Simulation summary

We ran rev-vdW-DF2 on Ba2N (R-3m) and found that its lattice constant a is 3.963 Å, its lattice constant c is 22.39 Å, its density is 4.722 g/cm³ and its mean distance to the nearest neighbour is 2.732 Å. Experimentally, it has a = 4.029, c = 22.425 Å (293 K, diffraction). We ran GGA-PBEsol on SrMnBi2 (I-4m2) (6 GPa) and found that its lattice constant a is 4.399 Å, its lattice constant c is 20.72 Å, its density is 9.285 g/cm³, its mean distance to the nearest neighbour is 2.960 Å, its shortest distance from Mn to its first shell of neighbours is 2.725 Å and its longest distance from Mn to its first shell of neighbours is 2.725 Å. We ran r²SCAN on hexagonal NiS ((0001) biaxial strain, ε = -1.5%) and found that its lattice constant a is 3.362 Å, its lattice constant c is 5.292 Å, its density is 5.820 g/cm³, its mean distance to the nearest neighbour is 2.349 Å, its shortest distance from Ni to its first shell of neighbours is 2.349 Å and its longest distance from Ni to its first shell of neighbours is 2.646 Å. In experiments on unstrained NiS (NiAs type, P63/mmc), the density is 5.5 g/cm³. In experiments on unstrained NiS (β, hexagonal, P63/mmc), a = 9.62 Å. We ran r²SCAN on In4Al3As4P3 (R3m) and found that its lattice constant a is 4.122 Å, its lattice constant c is 70.94 Å, its density is 4.451 g/cm³, its mean distance to the nearest neighbour is 2.496 Å, its shortest distance from P to its first shell of neighbours is 2.357 Å and its longest distance from P to its first shell of neighbours is 2.571 Å. We ran r²SCAN on Ba3SrIr2O9 (P-3m1) and found that its lattice constant a is 5.804 Å, its lattice constant c is 8.117 Å, its density is 7.208 g/cm³ and its mean distance to the nearest neighbour is 2.155 Å. When Pd3Tl2SeS (R3m) is calculated with GGA-PBEsol, the lattice constant a is 5.782 Å, the lattice constant c is 14.36 Å, the density is 10.06 g/cm³ and the mean distance to the nearest neighbour is 2.506 Å. When MnPt2Co3 (C2/m) (uniaxial strain ε = -0.75% along [010]) is calculated with GGA-PBEsol, the lattice constant a is 8.256 Å, the lattice constant b is 3.639 Å, the lattice constant c is 5.208 Å, the density is 13.91 g/cm³, the mean distance to the nearest neighbour is 2.562 Å and the shortest distance from Mn to its first shell of neighbours is 2.547 Å. We ran GGA-PBEsol on Mn6ZnSn (Pm) (4 GPa) and found that its lattice constant a is 5.209 Å, its lattice constant b is 4.151 Å, its lattice constant c is 5.252 Å, its density is 8.651 g/cm³, its mean distance to the nearest neighbour is 2.453 Å and its shortest distance from Zn to its first shell of neighbours is 2.551 Å. We ran HSE06+D3 on CClF3 (Cmc2_1) (3 GPa) and found that its lattice constant a is 6.696 Å, its lattice constant b is 9.095 Å, its lattice constant c is 4.449 Å, its density is 2.561 g/cm³ and its mean distance to the nearest neighbour is 1.410 Å. When Sr2PtCoSi2 (P-4m2) ((001) biaxial strain, ε = +0.8%) is calculated with r²SCAN, the lattice constant a is 3.981 Å, the lattice constant c is 9.078 Å, the density is 5.603 g/cm³, the mean distance to the nearest neighbour is 2.640 Å, the shortest distance from Sr to its first shell of neighbours is 3.181 Å and the longest distance from Sr to its first shell of neighbours is 3.408 Å. When Y2Pt (Pnma) ((100) biaxial strain, ε = +2%) is calculated with r²SCAN, the lattice constant a is 7.013 Å, the lattice constant b is 4.886 Å, the lattice constant c is 8.997 Å, the density is 8.034 g/cm³, the mean distance to the nearest neighbour is 2.824 Å and the shortest distance from Y to its first shell of neighbours is 2.818 Å. When NiWSe4 (P2/c) (-1.5% uniaxial strain along [100]) is calculated with r²SCAN, the lattice constant a is 5.350 Å, the lattice constant b is 7.007 Å, the lattice constant c is 6.145 Å, the density is 8.053 g/cm³, the mean distance to the nearest neighbour is 2.425 Å and the shortest distance from Ni to its first shell of neighbours is 2.406 Å. We ran r2SCAN+rVV10 on HgSnS (Cmcm) and found that its lattice constant a is 3.745 Å, its lattice constant b is 14.47 Å, its lattice constant c is 5.859 Å, its density is 7.353 g/cm³, its mean distance to the nearest neighbour is 2.703 Å and its shortest distance from Hg to its first shell of neighbours is 2.929 Å. We ran GGA-PBEsol on MnRh4CuGa2 (P4/mmm) and found that its lattice constant a is 4.195 Å, its lattice constant c is 5.953 Å, its density is 10.61 g/cm³ and its mean distance to the nearest neighbour is 2.572 Å. When MnCo (Cmmm) is calculated with GGA-PBEsol (remark: not the ground state; doubtful), the lattice constant a is 3.486 Å, the lattice constant b is 10.47 Å, the lattice constant c is 3.429 Å, the density is 9.069 g/cm³ and the mean distance to the nearest neighbour is 2.424 Å. We ran HSE on Ca2WSeO8 (P2/c) (uniaxial strain ε = +1.5% along [100]) and found that its lattice constant a is 5.244 Å, its lattice constant b is 11.49 Å, its lattice constant c is 5.167 Å, its density is 5.022 g/cm³, its mean distance to the nearest neighbour is 1.836 Å and its shortest distance from O to its first shell of neighbours is 1.647 Å. When Co6ZrSi4 (P-6m2) is calculated with GGA-PBEsol, the lattice constant a is 6.461 Å, the lattice constant c is 3.529 Å, the density is 7.253 g/cm³ and the mean distance to the nearest neighbour is 2.292 Å. When CrRh2Te4 (C2/m) ((100) biaxial strain, ε = -1%) is calculated with GGA-PBEsol, the lattice constant a is 12.84 Å, the lattice constant b is 3.976 Å, the lattice constant c is 6.901 Å, the density is 8.483 g/cm³, the mean distance to the nearest neighbour is 2.645 Å and the shortest distance from Rh to its first shell of neighbours is 2.621 Å. We ran HSE on Y2CuAgSe4 (Pm) and found that its lattice constant a is 6.713 Å, its lattice constant b is 4.141 Å, its lattice constant c is 7.154 Å, its density is 5.554 g/cm³ and its mean distance to the nearest neighbour is 2.629 Å. When Sr2Zn2InGa5 (C2) is calculated with r²SCAN, the lattice constant a is 6.232 Å, the lattice constant b is 11.04 Å, the lattice constant c is 6.217 Å, the density is 5.972 g/cm³, the mean distance to the nearest neighbour is 2.718 Å and the β of the conventional cell is 90.13 °. When Al4As3Sb (R3m) (uniaxial strain ε = -1% along [0001]) is calculated with HSE, the lattice constant a is 4.107 Å, the lattice constant c is 39.85 Å, the density is 3.889 g/cm³, the mean distance to the nearest neighbour is 2.470 Å, the shortest distance from As to its first shell of neighbours is 2.445 Å and the longest distance from As to its first shell of neighbours is 2.491 Å. We ran r²SCAN on MgCdSe2 (P-6m2) and found that its lattice constant a is 4.561 Å, its lattice constant c is 5.823 Å, its density is 4.665 g/cm³, its mean distance to the nearest neighbour is 2.633 Å and its shortest distance from Cd to another atom is 2.633 Å. We ran r²SCAN on Ta6PdPt (Pm-3) (-1.6% uniaxial strain along [111]) and found that its lattice constant a is 5.161 Å, its density is 16.76 g/cm³, its mean distance to the nearest neighbour is 2.650 Å, its shortest distance from Pt to its first shell of neighbours is 2.871 Å, its longest distance from Pt to its first shell of neighbours is 2.898 Å and its mean transverse strain is 0.563 %. We ran GGA-PBEsol on Hf2ZrFe4Ge4 (Immm) and found that its lattice constant a is 3.836 Å, its lattice constant b is 6.597 Å, its lattice constant c is 12.76 Å, its density is 9.895 g/cm³ and its mean distance to the nearest neighbour is 2.473 Å. When MgZnMo2O8 (P2) is calculated with r²SCAN, the lattice constant a is 4.686 Å, the lattice constant b is 5.714 Å, the lattice constant c is 4.885 Å, the density is 5.199 g/cm³, the mean distance to the nearest neighbour is 1.856 Å and the β of the conventional cell is 90.04 °. We ran r²SCAN on Mg2HfZrRh2Ga2 (P-4m2) (P-4m2 site ordering, fraction of unlike pairs = 100%) and found that its lattice constant a is 4.561 Å, its lattice constant c is 6.466 Å, its density is 8.193 g/cm³ and its mean distance to the nearest neighbour is 2.783 Å. When In3GaSe3S (Cm) (+2% biaxial strain in the (100) plane) is calculated with HSE06+D3, the lattice constant a is 16.79 Å, the lattice constant b is 3.992 Å, the lattice constant c is 6.931 Å, the density is 4.927 g/cm³, the mean distance to the nearest neighbour is 2.546 Å and the shortest distance from Se to its first shell of neighbours is 2.478 Å. When RuCo4Al5 (P4/mmm) is calculated with r²SCAN, the lattice constant a is 2.863 Å, the lattice constant c is 14.28 Å, the density is 6.691 g/cm³ and the mean distance to the nearest neighbour is 2.467 Å. When α-NaHg (3 GPa) is calculated with GGA-PBEsol, the lattice constant a is 6.411 Å, the lattice constant b is 10.79 Å, the lattice constant c is 5.046 Å, the density is 8.506 g/cm³, the mean distance to the nearest neighbour is 3.085 Å and the shortest distance from Na to its first shell of neighbours is 3.088 Å. Measurements on NaHg (Cmcm) find a = 7.19, b = 10.79, c = 5.21 Å (diffraction, on the paper's own axes). We ran r²SCAN on Mg2Cd5STe6 (Cm) (uniaxial strain ε = -2% along [010]) and found that its lattice constant a is 32.53 Å, its lattice constant b is 4.462 Å, its lattice constant c is 6.477 Å, its density is 5.076 g/cm³, its mean distance to the nearest neighbour is 2.720 Å and its shortest distance from Cd to its first shell of neighbours is 2.579 Å. We ran r²SCAN on ScWMo4 (C2/m) (uniaxial strain ε = +1% along [001]) and found that its lattice constant a is 10.17 Å, its lattice constant b is 3.170 Å, its lattice constant c is 6.446 Å, its density is 10.33 g/cm³, its mean distance to the nearest neighbour is 2.719 Å and its shortest distance from W to its first shell of neighbours is 2.781 Å. We ran r²SCAN on VRhCoIr (Pmmm) ((001) biaxial strain, ε = +1.6%) and found that its lattice constant a is 3.664 Å, its lattice constant b is 3.802 Å, its lattice constant c is 3.717 Å, its density is 12.99 g/cm³, its mean distance to the nearest neighbour is 2.610 Å and its shortest distance from Co to its first shell of neighbours is 2.610 Å.